{"formula": "α-ThSi2-type lanthanum disilicide", "xc": "MS2", "mean atomic volume [A^3/atom]": 21}
{"formula": "hexagonal Cu₂La", "sg": "P6/mmm", "xc": "PET-OMat (a learned potential that was trained on PBE), at its own relaxed structure and not DFT's", "mean atomic volume [A^3/atom]": 21, "lab value": "volume = 20.81 Å³/atom (diffraction)"}
{"formula": "beta-K3AlF6", "sg": "I4/m", "xc": "revTPSS", "mean atomic volume [A^3/atom]": 16}
{"formula": "B20 cobalt monosilicide", "sg": "P2₁3", "xc": "r2SCANh", "mean atomic volume [A^3/atom]": 10}
{"formula": "V2AlC MAX phase", "sg": "P63/mmc", "xc": "revPBE+D3", "mean atomic volume [A^3/atom]": 11}
{"formula": "tetragonal BiOBr", "sg": "P4/nmm", "xc": "DFT-PBE", "mean atomic volume [A^3/atom]": 25, "lab value": "volume = 20.64 Å³/atom (diffraction)"}
{"formula": "NaAlGe", "sg": "P4/nmm", "xc": "RPBE", "mean atomic volume [A^3/atom]": 22, "lab value": "volume = 21.46 Å³/atom (diffraction)"}
{"formula": "monoclinic Al₄BaSe₇", "sg": "Pc", "xc": "DFT-HSE06", "mean atomic volume [A^3/atom]": 27, "lab value": "volume = 25.32 Å³/atom (93 K, diffraction)"}